DFT results

Task: estimate the derived from AMSET without the carriers' screening of phonons (r²SCAN's bands fitted to HSE06's, with spin-orbit coupling), and from the phonons' Boltzmann equation (r²SCAN) result for half-Heusler RhThSb (temperature: 300).
Answer: dimensionless figure of merit at 900 K, optimized over hole concentration, with the phonon thermal conductivity scaled from 300 K 1.89

Q: What does phonons alone in PBEsol, with the spins held in order, at 300 K give for YMnCo4 [I-4m2] (remark: relaxed again into space group F-43m)?
A: The phonon-limited electrical resistivity at 300 K is 20.85 micro-ohm cm and the phonon-limited electron mean free path at 300 K is 17.5 nm.

Task: estimate the Meep, on r²SCAN result for Al₉Zr₁₀C₁₆ [P6₃/mmc] (remark: a lower bound).
Answer: wire-grid polarisation extinction ratio for 248 nm light 66.1 dB

Task: estimate the r²SCAN result for Cu₂BaO₄ [Cmmm] (temperature: 300).
Answer: r2SCAN BTE lattice thermal conductivity along c at 300 K 6.13 W/(m·K)

Q: What does r²SCAN+rVV10 give for Ga₂Te₃ [Cc]?
A: The bulk modulus K is 31 GPa.

Task: estimate the HSE result for CsRbSnSiTe4 [P21/c].
Answer: theoretical minimum direct energy gap 1.96 eV

Q: What does r²SCAN+U give for Cu₂AsO₄ [Pnma]?
A: The average volume per atom is 11.0 Å³ per atom.

Q: What does r²SCAN give for AlCaLiSb₂ [P3m1] (temperature: 300, grain: 50)?
A: The r2SCAN BTE lattice thermal conductivity along c at 300 K is 4.10 W/(m·K) and the κL/κL,bulk for a grain size of 50 nm (r2SCAN, 300 K) is 52 %.

Q: What does r²SCAN+rVV10 give for La₂PbS₄ [I4̄2d]?
A: The smallest principal value of the conduction-band effective mass tensor is 0.42 m_e, the electron effective mass in the heaviest direction is 0.96 m_e, the m*_DOS,e is 1.04 m_e, the energy separation to the next conduction band at the CBM is 0.59 eV, the minimum energy separation to the next conduction band for states near the CBM is 0.36 eV and the energy of the lowest opposite-spin conduction state above the conduction band minimum is 0.00 eV.

Task: estimate the Boltzmann equation in PET-MAD, on a structure that the potential relaxed and DFT didn't result for HgMg₃Bi₂Na₆O₁₂ [P2] (temperature: 300).
Answer: average κL at 300 K (MLIP, BTE) 2.23 W/(m·K), largest principal value of the lattice thermal conductivity tensor at 300 K (machine learning interatomic potential, phonon BTE) 2.74 W/(m·K), LTC in the most thermally resistive direction at 300 K from the phonon Boltzmann equation with MLIP force constants 1.82 W/(m·K), lattice thermal conductivity anisotropy ratio κ_max/κ_min at 300 K (BTE, machine-learned potential) 1.51, directionally averaged lattice thermal conductivity κL of the isotopically pure crystal at 300 K from the phonon BTE with an ML potential 2.24 W/(m·K) and mode-averaged relative phonon linewidth ⟨Γ/ω⟩ (MLFF + BTE, 300 K) 2.76 %

Q: What does r²SCAN+rVV10 give for Mg₃GeSb₄B₄F₃₄ [R3̄]?
A: The shear modulus of elasticity is 14 GPa and the Young's modulus is 36 GPa.

Q: What does r²SCAN+rVV10 give for SnBa₂SbO₆ [I4/mmm]?
A: The ρ is 6.97 g/cm^3, the energy relative to competing phases is 23 meV/atom and the cohesive energy Ec is 5.20 eV atom⁻¹.

Q: What does r²SCAN give for UPdS₂ [P2₁/c]?
A: The average volume per atom is 19.6 Å³ per atom.

Task: estimate the GGA-PBEsol result for LaSr₂O₃ [I4/mmm].
Answer: bulk modulus K 108 GPa

Q: What does r²SCAN+rVV10 give for ZrSrTe₂ [P6₃/mmc]?
A: The total magnetic moment per atom is 0.00 μ_B/atom.

Q: What does r²SCANh give for Al₂Ga₄P₄S₃ [Imm2] (remark: without LO-TO splitting)?
A: The highest optical phonon frequency at Γ is 527 cm⁻¹.

Q: What does r²SCAN+rVV10 give for a (0 1 1) slab of SrCsAsSe₄ [P2₁2₁2₁]?
A: The surface energy is 0.28 J m-2.

Task: estimate the Boltzmann equation in PET-MAD, on a structure that the potential relaxed and DFT didn't result for HfGeO₄ [Cmmm] (temperature: 300).
Answer: average κL at 300 K (MLIP, BTE) 22.24 W/(m·K), largest principal value of the lattice thermal conductivity tensor at 300 K (machine learning interatomic potential, phonon BTE) 26.23 W/(m·K), LTC in the most thermally resistive direction at 300 K from the phonon Boltzmann equation with MLIP force constants 17.13 W/(m·K), lattice thermal conductivity anisotropy ratio κ_max/κ_min at 300 K (BTE, machine-learned potential) 1.53, directionally averaged lattice thermal conductivity κL of the isotopically pure crystal at 300 K from the phonon BTE with an ML potential 22.53 W/(m·K) and mode-averaged relative phonon linewidth ⟨Γ/ω⟩ (MLFF + BTE, 300 K) 1.69 %

Task: estimate the HSE06+D3 result for emplectite (CuBiS₂).
Answer: total magnetic moment per atom 0.00 μ_B/atom

Task: estimate the HSE result for MoBe₂O₄ [Pnma].
Answer: theoretical energy band gap 2.10 eV

Task: estimate the G0W0 from r²SCAN result for NbTaN₂ [P6̄] (start: r²SCAN).
Answer: hot-electron lifetime at 2 eV (G0W0) 13.2 fs, inelastic mean free path (IMFP) of 2 eV electrons from G₀W₀ 3.7 nm, hot-hole lifetime at 2 eV (G0W0) 17.6 fs, inelastic mean free path (IMFP) of 2 eV holes from G₀W₀ 5.6 nm and inelastic mean free path (IMFP) of 5 eV electrons from G₀W₀ 0.8 nm

Task: estimate the r²SCANh result for 10H-SiC [P3m1].
Answer: theoretical energy band gap 2.96 eV
In the lab, SiC (6H, P63mc) shows a band gap of 3.03 eV (300 K).

Q: What does r²SCAN give for Ti₄O₇ [C2/m]?
A: The formation enthalpy is -3.26 eV atom⁻¹.
As measured, Ti4O7 (P-1) has a formation enthalpy of -3404.5 kJ/mol (single crystal, 298.15 K, 3rd law equilibria).

Task: estimate the r²SCAN result for Hf2Zr2PtCu [P4/mmm].
Answer: ρ 11.42 g/cm^3, cohesive energy Ec 6.05 eV atom⁻¹ and density of states at the Fermi level 0.615 per eV per atom

Q: What does r²SCAN give for Cu₅Si [P6̄2m]?
A: The ρ is 8.31 g/cm^3, the energy relative to competing phases is 15 meV/atom, the cohesive energy Ec is 4.08 eV atom⁻¹ and the density of states at the Fermi level is 0.31 per eV per atom.
In experiments on Cu5Si (cubic, P4332), the density is 7.9 g/cm³.

Task: estimate the HSE06, of the electrons alone, at long wavelengths result for In2Ti2O7 [Fd-3m].
Answer: n_max − n_min 0.000 and index of refraction (n) 2.318

Q: What does r²SCAN give for scheelite-type MoSrO₄ [I4₁/a]?
A: The ω_max(Γ) without LO-TO splitting is 902 cm⁻¹, the Raman shift of the strongest line from 700 to 1400 cm⁻¹ is 902 cm⁻¹, the Raman efficiency of the most intense line between 700 and 1400 cm⁻¹ is 305.9 10⁻⁹ per cm and steradian, the Raman area ratio A_peak/A_total (strongest peak within 700–1400 cm⁻¹ over full spectrum) is 36 % and the total Raman efficiency S_tot in the 700–1400 cm⁻¹ window without LO lines is 392.3 10⁻⁹ per cm and steradian.
In the lab, it shows a highest zone-centre phonon of 886 cm⁻¹ (powder, FT-Raman).

Q: What does r²SCAN give for the (01-15) surface of LaAgTi2O6 [R32]?
A: The surface energy is 0.94 J m-2.

Task: estimate the r²SCAN+rVV10 result for TiScN₂ [P4/nmm].
Answer: formation enthalpy -2.12 eV atom⁻¹

Task: estimate the r²SCAN result for FeY₆Sb₂ [P6̄2m].
Answer: formation enthalpy -0.64 eV atom⁻¹

Q: What does HSE give for BeMg₂P₂ [P6₃/mmc]?
A: The total magnetic moment per atom is 0.00 μ_B/atom.

Q: What does r²SCAN give for La2Ti2O7 [P21] (remark: without LO-TO splitting)?
A: The highest optical phonon frequency at Γ is 795 cm⁻¹.